DFT results

We ran DFT-r2SCAN on tetragonal Ni5InP (P4/mmm) and found that its phonon-limited resistivity at 300 K along the most conductive direction (r2SCAN) is 8.70 uOhm cm, its resistivity ratio of the least conductive to the most conductive direction at the r2SCAN level is 1.55, its r2SCAN electron-phonon resistivity at 77 K in the Ziman approximation is 1.61 uOhm cm, its temperature coefficient of resistivity (TCR) due to electron-phonon scattering at 300 K, calculated with r2SCAN is 0.373 % per K, its Drude mean free time of electrons at 300 K from the r2SCAN functional is 46.1 fs and its unscreened plasma frequency ω_p from the r²SCAN functional is 3.05 eV.

We ran DFT-PBE on PdCuBe2 (Fm-3m) and found that its theoretical E_gap is 0.00 eV.

We ran Boltzmann equation in PET-MAD, on a structure that the potential relaxed and DFT didn't on orthorhombic antiperovskite Sr3SiO (temperature: 300) and found that its orientationally averaged κ_ph at T = 300 K from the BTE with MLIP force constants is 2.83 W/(m K), its maximum directional lattice thermal conductivity κ_lat at T = 300 K (BTE with MLIP force constants) is 3.16 W/(m K), its lowest directional lattice thermal conductivity at 300 K from the Boltzmann transport equation with a machine-learning interatomic potential is 2.61 W/(m K), its κ_L anisotropy (max/min) at 300 K from the phonon BTE with an ML potential is 1.21, its isotopically pure mean κ_L at 300 K (MLIP, BTE) is 2.84 W/(m K) and its mean ratio of phonon linewidth to phonon frequency at 300 K from the Boltzmann equation with MLIP force constants is 2.6 %.

We ran DFT-r2SCAN on 2H-CuScO2 (P63/mmc) and found that its cell volume per atom is 12.8 Å³/atom. In experiments on it, the volume is 12.77 Å³/atom (50 K, diffraction).

When NaTiO(BO3) (Pnma) is calculated with DFT-r2SCAN, the cell volume per atom is 10.9 Å³/atom.

When monoclinic BaC (C2/m) is calculated with r2SCAN+rVV10, the cell volume per atom is 33.9 Å³/atom.

We ran DFT-r2SCAN on tetragonal Th2Pd2In (P4/mbm) and found that its magnetization M is 0.00 Bohr magnetons per atom.

When tetragonal Sc2Ni4PbSn (P4/mmm) is calculated with PBEsol, at 300 K with vibrations, the PBEsol volume at 300 K including vibrational effects is 15.29 Å³/atom.

When RbTlH2S2 (Pm) is calculated with DFT-HSE06, the magnetization M is 0.00 Bohr magnetons per atom.

When rhombohedral Ba3Mg2Au2Te2 (R-3m) is calculated with r2SCAN+rVV10, the magnetization M is 0.00 Bohr magnetons per atom.

When NaLi2PH2 (Pmc21) is calculated with DFT-r2SCAN, the cell volume per atom is 13.1 Å³/atom.

When monoclinic Pd3W4Se4S10 (C2) is calculated with optB86b-vdW, the magnetization M is 0.00 Bohr magnetons per atom.

When zircon-type scandium vanadate (I41/amd) is calculated with DFT-r2SCAN, the crystal density is 3.78 g/cc, the decomposition energy ΔE_d (compound minus competing phases) is -55 meV per atom and the E_coh per atom is 6.48 eV atom⁻¹. In the lab, it shows a density of 3600 kg/m³.

When tetragonal KMgHg2P (P4/nmm) is calculated with r2SCAN+rVV10, the width of the spectral range with hyperbolic behavior is 0.72 eV, the chroma C* is 12, the L* is 70, the CIELAB red–green component is 3, the CIELAB b* is 12 and the lowest plasma energy ħω_p over all polarisations is 1.64 eV.

We ran DFT-r2SCAN on tetragonal YB2C2 (P4/mbm) and found that its cell volume per atom is 10.2 Å³/atom.

We ran DFT-r2SCAN on tetragonal ZnGa2SiN4 (I-42m) and found that its electron effective mass for density of states calculations is 0.26 m_0, its lightest principal electron mass is 0.26 m_0, its largest principal value of the conduction-band effective mass tensor is 0.26 m_0, its interband spacing to the next-higher band at the electron band edge is 0.91 eV, its DOS effective mass m_d* for holes is 5.18 m_0 and its hole effective mass in the lightest direction is 1.47 m_0.

When La2ZnGeN4 (P21/m) is calculated with DFT-HSE06, the theoretical minimum vertical gap between the valence and conduction bands is 1.84 eV.

We ran DFT-r2SCAN on tetragonal Ca2Y3As3 (I4/mmm) and found that its cell volume per atom is 30.0 Å³/atom.

We ran DFT-HSE06 on monoclinic LaAgF4 (P21/m) and found that its theoretical minimum vertical gap between the valence and conduction bands is 4.73 eV.

When thenardite-type silver sulfate is calculated with DFT-r2SCAN, the E_form is -0.99 eV atom⁻¹. In experiments on it, the formation enthalpy is -716 kJ/mol (298.15 K, evaluated thermochemical table).

When orthorhombic calcium metaborate (Pbcn) is calculated with DFT-HSE06, the E_form is -2.81 eV atom⁻¹. In experiments on it, the formation enthalpy is -2077 kJ/mol (298 K).

We ran DFT-r2SCAN on tetragonal Ca2YbTl2H2 (I4/mmm) and found that its magnetization M is 0.00 Bohr magnetons per atom.

We ran DFT-r2SCAN on Li2GeSiO5 (Cm) and found that its cell volume per atom is 13.9 Å³/atom.

When NiHfS2 (P63mc) is calculated with r2SCAN+rVV10, the crystal density is 7.55 g/cc, the decomposition energy ΔE_d (compound minus competing phases) is 21 meV per atom and the E_coh per atom is 5.77 eV atom⁻¹.